Formula	Symmetry	System	Theory	Remark	Result	observed
Ga3PAs2	P3m1, trigonal	keeping the In3PAs2 lattice	GGA-PBEsol	-	bulk modulus 20 GPa	-
V6As5P	P-62m	-	GGA-PBEsol	-	cell volume per atom 14.4 Å³/atom	-
MoTiN2	P63/mmc, hexagonal	-	GGA-PBEsol	-	density of states within about 0.2 eV of the Fermi energy 0.588 states/eV per atom; VRH shear modulus G 223.3 GPa; Young's modulus E in the Hill approximation 547.4 GPa; single-crystal elastic constant C11 570.0 GPa; single-crystal elastic constant C12 197.2 GPa; single-crystal elastic constant C13 170.4 GPa	-
2H-carborundum	P63mc, hexagonal	-	GGA-PBE	-	theoretical E_g 2.31 eV	band gap 3.3 eV (2H, 298 K, indirect, approximate)
α-elemental gallium	-	biaxially strained by -4.5% in the (001) plane	PET-OMAD-S (machine-learned potential)	-	cell volume per atom 18.2 Å³/atom	unstrained Ga (Cmce): volume 19.59 Å³/atom (diffraction)
Zn2SnMgO4	P-42m, tetragonal	-0.8% [001] uniaxial strain	GGA-PBE	-	lattice parameter along the a axis 4.873 angstrom; length of lattice vector c 4.713 angstrom; theoretical density 5.011 g/cm^3; average nearest-neighbor distance ⟨d_NN⟩ 2.057 angstrom; minimum distance from Mg to its nearest neighbors 2.022 angstrom; maximum distance from Mg to its first-shell neighbors 2.022 angstrom	-
ZrSiN2O	Cc, monoclinic	keeping the GeSiN2O lattice	r²SCAN	-	electron effective mass 1.69 m0	-
SnZrMg2O6	Fm-3m, cubic	-	GGA-PBE	-	formation enthalpy -2.00 eV/atom	-
c-elemental silicon	-	-	LAK	without LO-TO splitting	top zone-centre optical mode 518 1/cm	highest zone-centre phonon 520 cm⁻¹ (diamond cubic, single crystal, micro-Raman)
L12 Pd3Ti	Pm-3m, cubic	-	revPBE	-	avg. Fermi velocity v_F 2.333 10⁵ m/s	-
AlInN2	P3m1, trigonal	P3m1 ordering, 50% unlike pairs	HSE	doubtful: it includes the strain energy of another functional's geometry	relative energy vs. the P3m1 ordering with 25% heteroatomic pairs -0.477 meV atom⁻¹	-
ZnCdMg2O4	P3m1, trigonal	P3m1 ordering, 30% unlike pairs	revPBE	-	theoretical E_g 0.85 eV	-
CuCo8NbTi2	Pmm2, orthorhombic	-	LDA	-	density of states within about 0.4 eV of the Fermi energy 1.360 states/eV per atom	-
ReSSe	-	2D sheet	GGA-PBEsol	-	density of states within about 0.2 eV of the Fermi energy 0.534 states/eV per atom	-
PbSnS2	R-3m	-	AM05	-	cell volume per atom 24.8 Å³/atom	-
manganese thiophosphate (MnPS3)	C2/m, monoclinic	-	SCAN	not the ground state	theoretical E_g 0.59 eV	band gap 3.0 eV
Ga2S2Te	I41md, tetragonal	-	GGA-PBEsol	without LO-TO splitting	top zone-centre optical mode 386 1/cm	-
Al2InN3	Cmc21, orthorhombic	-0.75% [001] uniaxial strain	PBEsol+D3	-	theoretical E_g 1.63 eV	-
YBCO (YBa2Cu3O7)	-	+1% biaxial strain in the (001) plane, other dimensions held	r2SCAN+D3(BJ)	-	density of states within about 0.4 eV of the Fermi energy 0.265 states/eV per atom	-
Co3ScP2	P6/mmm, hexagonal	sheared by +3.6% between the [1-100] and [0001] axes	GGA-PBE	-	density of states within about 0.2 eV of the Fermi energy 0.644 states/eV per atom; near-E_F spin polarization 12.12 %; highest spin moment of any atom 0.047 μB; ΔE vs. the undeformed cell 4.809 meV atom⁻¹; shearing stress 3.420 GPa	-
FeCu3	Fm-3m, cubic	keeping the Ni3Fe lattice	BLYP	-	magnetization M 0.70 μB per atom	-
Pb2Si	Imm2, orthorhombic	at a pressure of 4 GPa	GGA-PBEsol	-	cell volume per atom 30.4 Å³/atom	-
In2Ga2AlSb5	C2221	-	r²SCAN	-	m_h* (harmonic average over directions) 0.067 m0; ΔE relative to the C2 configuration 0.291 meV atom⁻¹	-
ZnMgTl2H6	Fm-3m, cubic	+2.4% (110) biaxial strain, out-of-plane dimension fixed	PET-MAD-S 1.6 (machine-learned potential)	-	ΔE vs. the undeformed cell 4.870 meV atom⁻¹; avg. in-plane stress (+ = tension) 2.459 GPa	-
Ga4ZnMgO8	F-43m, cubic	-	SevenNet-l3i5 (machine-learned potential)	without LO-TO splitting	top zone-centre optical mode 644 1/cm	-
Hf2ZrMoN4	Pmm2	-	GGA-PBE	-	formation enthalpy -1.37 eV/atom	-
zinc monoxide (ZnO)	P42/mmc, tetragonal	-	SevenNet-0 (machine-learned potential)	-	cell volume per atom 12.3 Å³/atom	ZnO (P63mc): volume 11.90 Å³/atom (293 K, diffraction)
LaNi3B2	P6/mmm	on the lattice of LaRh3B2	r²SCAN	-	average nearest-neighbor distance ⟨d_NN⟩ 2.382 angstrom; mean distance between the nickel site and the 4 closest atoms 2.231 angstrom	-
ScSbGe2Te2	P4mm, tetragonal	-	PET-MAD-S 1.6 (machine-learned potential)	-	cell volume per atom 24.1 Å³/atom	-
Mo3WSe8	Pmm2, orthorhombic	+1.5% [100] uniaxial strain	rev-vdW-DF2	-	ΔE vs. the undeformed cell 2.215 meV atom⁻¹; longitudinal stress in uniaxial tension (+) or compression (−) 2.371 GPa	-
AlGa2InO6	R3, rhombohedral	-	MACE-MPA-0 (machine-learned potential)	-	cell volume per atom 10.4 Å³/atom	-
Ti2Sc3N3O4	I-4m2, tetragonal	-	GGA-PBEsol	-	theoretical E_g 0.40 eV	-